First-principles data

formula & space group & case & functional & remark & bulk modulus [GPa] & measured \\
\hline
scheelite-type BaWO4 & I41/a & started as C2/c & DFT (PBEsol) & doubtful: a label or description may not fit the structure that was computed & 63 & bulk modulus 57 GPa (scheelite, powder x-ray diffraction under pressure) \\
Ni$_7$Zr & P-6m2, hexagonal & - & EAM (force field) & - & 159 & - \\
ordered LiTaSe$_{0.5}$Te$_{1.5}$ & P3m1, trigonal & pressurized to 4 GPa & DFT (PBEsol) & - & 80 & - \\
ordered HgSe$_{0.2}$Te$_{0.8}$ & I-4m2, tetragonal & - & SevenNet-l3i5 (machine-learned potential) & - & 35 & - \\